Simulation summary

r2SCAN meta-GGA gives Pt₅Au [P4/mmm] (remark: without LO-TO splitting) a top zone-centre optical mode of 182 cm⁻¹.
DFT (PBEsol) gives LiGaSSe [I212121] (-3% biaxial strain in the (010) plane, other dimensions held) (remark: without LO-TO splitting) a top zone-centre optical mode of 434 cm⁻¹.
PET-OMAD-S+D3(BJ) (machine-learned potential) predicts that Na2TeBr4I2 [C2/m] (remark: without LO-TO splitting) has a top zone-centre optical mode of 199 cm⁻¹.
AM05 gives KBr₂ [C2/m] ((100)-plane biaxial strain: +4.5%) (remark: without LO-TO splitting) a top zone-centre optical mode of 205 cm⁻¹.
DFT (PBEsol) gives Ag₂CdSiTe₄ [I-42m] (remark: without LO-TO splitting) a top zone-centre optical mode of 343 cm⁻¹.
DFT (PBEsol) predicts that Ca₆ZrSe₂S₆ [Fm-3m] (remark: without LO-TO splitting) has a top zone-centre optical mode of 297 cm⁻¹.
DFT (PBEsol) predicts that BaSn₂Te₃ [C2/c] (remark: without LO-TO splitting) has a top zone-centre optical mode of 144 cm⁻¹.
optB88-vdW predicts that γ-CuTi-type TiAg (remark: without LO-TO splitting) has a top zone-centre optical mode of 293 cm⁻¹.
HSE06 hybrid DFT gives Mg₂SiSe₄ [I-42m] (remark: without LO-TO splitting) a top zone-centre optical mode of 443 cm⁻¹.
LC-ωPBE gives Ca2GaIO6 [R3] (remark: without LO-TO splitting) a top zone-centre optical mode of 813 cm⁻¹.
MACE-MPA-0 (machine-learned potential) gives Ti₃Zn₂Al [Cmmm] (remark: without LO-TO splitting) a top zone-centre optical mode of 306 cm⁻¹.
DFT (PBEsol) predicts that SnSiO₄ [Cmmm] (remark: without LO-TO splitting) has a top zone-centre optical mode of 826 cm⁻¹.
HSE06+D3 predicts that carbon dioxide (CO₂) [Pnma] (P = 1 GPa) (remark: without LO-TO splitting) has a top zone-centre optical mode of 2486 cm⁻¹. In experiments on CO2 (alpha-CO2 (cubic), Pa-3), the highest zone-centre phonon is 2344 cm⁻¹ (film, 65 K, infrared transmission spectroscopy).
r2SCAN meta-GGA predicts that LaPbSbO6 [P312] (+2% biaxial strain in the (11-20) plane) (remark: without LO-TO splitting) has a top zone-centre optical mode of 645 cm⁻¹.
r2SCAN meta-GGA gives Rb₂CaCl₂I₂ [I4/mmm] (P = 3 GPa) (remark: without LO-TO splitting) a top zone-centre optical mode of 352 cm⁻¹.
HSE06 hybrid DFT predicts that In₄AlP₃Sb₂ [Imm2] (P = 2 GPa) (remark: without LO-TO splitting) has a top zone-centre optical mode of 381 cm⁻¹.
DFT (PBEsol) gives MgZn5Te6 [P3m1] (remark: without LO-TO splitting) a top zone-centre optical mode of 287 cm⁻¹.
DFT (PBEsol) gives C54 TiSi2 [Fddd] (-1.2% uniaxial strain along [100]) (remark: without LO-TO splitting) a top zone-centre optical mode of 443 cm⁻¹.
DFT-LDA predicts that Sc₃GeSe₂ [Immm] (remark: without LO-TO splitting) has a top zone-centre optical mode of 269 cm⁻¹.
PET-MAD-S 1.6 (machine-learned potential) gives GaAl4As5 [Imm2] (remark: without LO-TO splitting) a top zone-centre optical mode of 370 cm⁻¹.
DFT (PBEsol) gives In3Al2N4As [R3m] (-2% biaxial strain in the (10-10) plane) (remark: without LO-TO splitting) a top zone-centre optical mode of 738 cm⁻¹.
HISS predicts that WC-type zirconium monosulfide ((10-10)-plane biaxial strain: +2%) (remark: without LO-TO splitting) has a top zone-centre optical mode of 329 cm⁻¹.
r2SCAN+D3(BJ) predicts that SrCdAsI [R-3m] ((0001)-plane biaxial strain: -1%) (remark: without LO-TO splitting) has a top zone-centre optical mode of 187 cm⁻¹.
r2SCAN meta-GGA predicts that LiBiOSe [P4/nmm] (remark: without LO-TO splitting) has a top zone-centre optical mode of 474 cm⁻¹.